DFT results

1. cubic Pb2FeBiO6 (space group Fm-3m, cubic): r2SCAN (remark: doubtful) mean distance to the closest neighbouring atom 2.175 angstrom
2. TlUF6 (space group R-3): r2SCAN (remark: doubtful) C44 4.60 GPa, Voigt-Reuss-Hill Poisson ratio ν_VRH 0.301, speed of sound (longitudinal, polycrystalline) 2.219 km s⁻¹, polycrystalline shear wave velocity 1.185 km s⁻¹, θ_D from elastic constants 153.5 K
3. Ta7Ge (space group I4/mmm): PET-OMat-S (machine-learned potential) E_form -0.01 eV per atom
4. tetragonal TaRhAl5 (space group P4/mmm, tetragonal): r2SCAN E_form -0.48 eV per atom
5. Nb2Pd (space group P4/nmm): vdW-DF2 electronic DOS in a window of about ±0.2 eV centered on the Fermi energy 0.851 states/eV per atom
6. rhombohedral CuLuTe2 (space group R-3m, rhombohedral): HSE06 crystallographic density D_x 7.831 g/cm³, mean distance to the closest neighbouring atom 2.940 angstrom, cell parameter a 4.230 angstrom, lattice parameter c 20.27 angstrom, Cu-site bond length averaged over the 6 nearest neighbours 2.910 angstrom
7. monoclinic In3GaPAs3 (space group Cm, monoclinic), (001) biaxial strain, ε = -1%: SevenNet-0 (machine-learned potential) energy relative to the unstrained structure 1.333 meV/atom, mean in-plane stress σ_∥ (positive = tensile) -0.783 GPa
8. rhombohedral NbS2 (niobium disulphide) (space group R-3m, rhombohedral), -3% [11-20] uniaxial strain: r²SCAN+rVV10 electronic DOS in a window of about ±0.2 eV centered on the Fermi energy 0.555 states/eV per atom, average v_F 4.728 10⁵ m/s, energy relative to the unstrained structure 8.255 meV/atom, applied uniaxial stress (σ > 0 for tension) -4.607 GPa
9. orthorhombic TlPbI3 (thallium lead iodide) (space group Cmcm, orthorhombic): r2SCAN cell parameter a 4.662 angstrom, cell parameter along the b axis 15.23 angstrom, lattice parameter c 11.90 angstrom, crystallographic density D_x 6.227 g/cm³, mean distance to the closest neighbouring atom 3.285 angstrom, shortest Pb–neighbor distance in the first coordination shell 3.223 angstrom [lab value: a = 4.622, b = 14.871, c = 11.814 Å (295 K, powder X-ray diffraction, on the paper's own axes), density 6.6 g/cm³ (measured density)]
10. cubic Hf4B3C (space group Pm-3m, cubic): r²SCAN-L E_form -0.60 eV per atom
11. monoclinic C5FeO5 (space group C2/c, monoclinic): optB86b-vdW computed E_gap 3.61 eV
12. tetragonal SmFeSn (space group P4/nmm, tetragonal): PBEsol E_form -0.22 eV per atom
13. trigonal BeZn2Se2Te (space group P3m1, trigonal), (10-10) biaxial strain, ε = +1.5%: PET-OMAD-S+D3(BJ) (machine-learned potential) energy relative to the unstrained structure 3.605 meV/atom, mean in-plane stress σ_∥ (positive = tensile) 1.755 GPa
14. tetragonal VIr4Fe3 (space group I4/mmm, tetragonal): PBEsol (remark: not the ground state; doubtful: it relaxed to a cell whose proportions differ from the given one's by over 8%) lowest optical phonon frequency at Γ (imaginary shown as negative) 91.37 cm^-1
15. TiCr2Co9 (space group P4/mmm): optPBE-vdW electronic DOS in a window of about ±0.4 eV centered on the Fermi energy 1.205 states/eV per atom
16. rhombohedral Ba2LaTaO6 (space group R-3, rhombohedral): HSE06 (remark: doubtful: the cell's symmetry or starting geometry may have kept it from a lower structure) m_e* 0.76 m_0
17. tetragonal Mg4Pd3In (space group P4/mmm, tetragonal), +2.4% [001] uniaxial strain: PBEsol electronic DOS in a window of about ±0.2 eV centered on the Fermi energy 0.328 states/eV per atom, applied uniaxial stress (σ > 0 for tension) 0.434 GPa
18. trigonal AuIn2SnBi (space group P3m1, trigonal), (0001) biaxial strain, ε = +3%: PBEsol volume per atom 27.3 A^3/atom
19. monoclinic C34H16 (space group P21/c, monoclinic), -2.25% biaxial strain parallel to (001), zero out-of-plane strain: SCAN+rVV10 hole effective mass (harmonic mean over directions) 2.603 m_0
20. triclinic SrCaTi4O10 (space group P1, triclinic), -3% biaxial strain parallel to (100), zero out-of-plane strain: PET-MAD-S 1.6 (machine-learned potential) energy relative to the unstrained structure 18.73 meV/atom, mean in-plane stress σ_∥ (positive = tensile) -8.304 GPa
21. orthorhombic Fe3Co3Pd2 (space group Fmmm, orthorhombic): PBEsol+DMFT computed E_gap 0.00 eV
22. tetragonal CaPbTe2 (space group P4/mmm, tetragonal): HSE06 computed direct band gap 1.401 eV, isotropic shear modulus μ (Hill approximation) 24.65 GPa, modulus of elasticity (Hill average) 61.61 GPa, C11 74.74 GPa, C12 39.41 GPa, C13 10.64 GPa
23. Pb3Hg2S4Te (space group Imm2): mTASK computed E_gap 1.36 eV
24. Al2CrTeO8 (space group Cmmm): PBEsol E_form -2.16 eV per atom
25. monoclinic YCuSnS3 (space group P21/m, monoclinic), (001) biaxial strain, ε = +3%: r2SCAN energy relative to the unstrained structure 9.531 meV/atom, mean in-plane stress σ_∥ (positive = tensile) 2.182 GPa
26. hexagonal RhCu7 (space group P-6m2, hexagonal), under 10 GPa: SCAN electronic DOS in a window of about ±0.2 eV centered on the Fermi energy 0.365 states/eV per atom
27. orthorhombic Rh2GeAs (space group Pmc21, orthorhombic): HSE06 electronic DOS in a window of about ±0.2 eV centered on the Fermi energy 0.123 states/eV per atom
28. MgNi2Ga (space group Fm-3m): LDA E_form -0.38 eV per atom
29. rhombohedral LiCo2IO6 (space group R3, rhombohedral), (10-10) biaxial strain, ε = -0.75%: PBEsol energy relative to the unstrained structure 0.926 meV/atom, mean in-plane stress σ_∥ (positive = tensile) -1.755 GPa
30. monoclinic CsSb (cesium monoantimonide) (space group P21/c, monoclinic): HSE06@PBE computed E_gap 1.05 eV [lab value: CsSb (P212121): band gap 0.8 eV]
31. rhombohedral LiCa2AgCl6 (space group R3, rhombohedral): N12 m_e* 0.57 m_0
32. AgCoS2 (space group P63/mmc): PBEsol crystallographic density D_x 5.806 g/cm³, mean distance to the closest neighbouring atom 2.252 angstrom, cell parameter a 3.307 angstrom, lattice parameter c 13.94 angstrom, Co-site bond length averaged over the 6 nearest neighbours 2.215 angstrom